formula; space group; system; functional; result; experimental value
CeBiO3(IO3); Pca21; -; r2SCAN+D4; static dielectric constant ε0 28; -
Li5Nb5W3O24; #146; -; r2SCAN meta-GGA; "largest e33 over all crystal orientations 5.32 C/m2; largest d33 over all crystal orientations 51.5 pC/N; largest g33 over all crystal orientations 81.7 mV m/N; largest shear component of the piezoelectric tensor dij 103.1 pC/N; hydrostatic piezoelectric strain constant 9.9 pC/N; maximum thickness-extensional electromechanical coupling k_t² 36.5 %"; -
Ba2CuSbF2; #160; -; HSE06 hybrid DFT; theoretical Eg 0.8 eV; -
RbAlH4; #216; -; HSE06 hybrid DFT; theoretical Eg 6.3 eV; -
Tl2HgF2; #139; -; optB86b-vdW; formation energy per atom -1.4 eV/atom; -
KNaAgBi; P21/c; -; HSE06 with spin-orbit coupling; "E_inv (HSE06, negative for inverted bands) -0.66 eV; topological bandgap Eg,topo (HSE06) 0.00 eV"; -
Mo2TeO8; #164; -; HSE06 hybrid DFT; theoretical lowest direct bandgap 3.62 eV; -
SrLaCd2Ge2; #164; -; r2SCAN meta-GGA; "calculated density 6.22 g/cm³; decomposition energy ΔEd (compound minus competing phases) 32 meV per atom; cohesive energy of the solid 3.21 eV/atom; density of states at the Fermi level 0.40 per eV per atom"; -
BaSe3 (barium triselenide); #113; -; r2SCAN+rVV10; net spin moment 0.0 μB/atom; -
RbLiTlAsO4; #36; -; r2SCAN+rVV10; net spin moment 0.0 μB/atom; -
LuIr2BeB; P4/mmm; -; r2SCAN meta-GGA; formation energy per atom -0.8 eV/atom; -
Sb2O3 (antimony trioxide); #36; -; r2SCAN+rVV10; "calculated density 5.63 g/cm³; decomposition energy ΔEd (compound minus competing phases) 20 meV per atom; cohesive energy of the solid 4.26 eV/atom"; "Sb2O3 (phase not stated): cohesive energy 4.14 eV per atom (heats of formation); Sb2O3 (valentinite, Pccn): density 5.8292 g/cm³ (298 K, X-ray diffraction)"
BaAu2P4; #70; -; r2SCAN+rVV10; "calculated density 6.86 g/cm³; cohesive energy of the solid 4.00 eV/atom"; -
AcSb; #225; -; r2SCAN+rVV10; atomic volume 39 Å3/atom; -
ZrBrCl; #164; -; r2SCAN+rVV10; atomic volume 23 Å3/atom; -
K2PbSnO3; #160; -; HSE06 hybrid DFT; atomic volume 22 Å3/atom; -
NaScTi2O6; #11; -; r2SCAN meta-GGA; "calculated density 4.16 g/cm³; decomposition energy ΔEd (compound minus competing phases) 24 meV per atom; cohesive energy of the solid 6.41 eV/atom"; -
AlOBr; Pmmn; -; r2SCAN meta-GGA; clamped-ion permittivity ε∞ computed with the r2SCAN functional 3.35; -
BaZnGe; #194; -; r2SCAN, from the optical spectrum; Drude plasma frequency 1.87 eV; -
RbSmSe2; #166; -; r2SCAN+rVV10; formation energy per atom -2.0 eV/atom; -
Li3Sn3AsP2; #157; -; HSE06 hybrid DFT; theoretical Eg 0.7 eV; -
Mo3B; #63; -; time-dependent LDA; main EELS peak energy (TDDFT) 25.5 eV; -
BiNbSe2; #187; -; r2SCAN+rVV10, for the best-conducting or the mean polarisation; lowest plasmon energy for the electric field along the most conductive direction or averaged over directions 19.43 eV; -
TaNbS4; #10; -; optB86b-vdW; net spin moment 0.0 μB/atom; -
ThOS; P4/nmm; temperature: 300; Boltzmann equation in PET-MAD, on a structure that the potential relaxed and DFT didn't; "average phonon thermal conductivity at 300 K from Boltzmann transport with an ML potential 9.83 W/m·K; MLIP-BTE lattice thermal conductivity κL in the best-conducting direction at 300 K 12.17 W/m·K; lowest directional lattice thermal conductivity at 300 K from the Boltzmann transport equation with a machine-learning interatomic potential 5.16 W/m·K; ratio of maximum to minimum directional lattice thermal conductivity at 300 K from the Boltzmann transport equation with a machine learning interatomic potential 2.36; average lattice thermal conductivity without isotope scattering at 300 K from the Boltzmann transport equation with a machine-learned interatomic potential 9.88 W/m·K; phonon ⟨Γ/ω⟩ at 300 K (MLIP, BTE) 1.0 %"; -
Ir2BeSi; #225; -; anisotropic Eliashberg theory in r2SCAN; Tc within anisotropic Migdal-Eliashberg theory at the r2SCAN level 0.0 K; -
Be4B (tetraberyllium boride); #164; -; r2SCAN meta-GGA; atomic volume 8 Å3/atom; Be4B (P4/nmm): volume 8.00 Å³/atom (diffraction)
TmCo3B2; #191; -; r2SCAN meta-GGA; "αV/3 at 300 K (r2SCAN, full QHA) 8.3 10⁻⁶/K; percentage of the positive CTE contribution offset by negative-Grüneisen modes at 300 K (r2SCAN) 0.0 %"; -
K3NaBe2F8; #164; -; r2SCAN+rVV10; "calculated density 2.75 g/cm³; decomposition energy ΔEd (compound minus competing phases) -4 meV per atom; cohesive energy of the solid 4.68 eV/atom"; -
BeB2C2; #19; -; a learned potential, quasi-harmonic to first order, on a structure that the potential relaxed and DFT didn't; "MLIP-predicted CLTE at T = 300 K, averaged over the three axes 3.8 10⁻⁶/K; mean αL (ML potential, 300–1000 K) 6.2 10⁻⁶/K; average Grüneisen parameter at 300 K from a machine-learning potential 0.74; thermal pressure coefficient αK_T at 300 K (MLIP) 1.76 MPa/K; MLIP-predicted coefficient of thermal expansion αa at 300 K 9.1 10⁻⁶/K; αb (300 K, MLIP) 1.0 10⁻⁶/K"; -
Li4ZnGaAl2; P-4m2; -; GGA-PBEsol; "electrical resistivity due to phonon scattering at 300 K along the least resistive direction 7.48 μΩ cm; electrical resistivity anisotropy ratio (max/min) 1.05; resistivity due to phonon scattering at 77 K, calculated with Ziman's formula 0.81 μΩ cm; temperature coefficient of the phonon-limited resistivity at 300 K 0.40 % per K; τ_Drude(300 K) 20.7 fs; ħω_p (PBEsol) 5.58 eV"; -
YPd3H; #194; -; r2SCAN meta-GGA; 300 K resistivity of 8-nm-wide square nanowires calculated with the r²SCAN functional 9.5 μΩ cm; -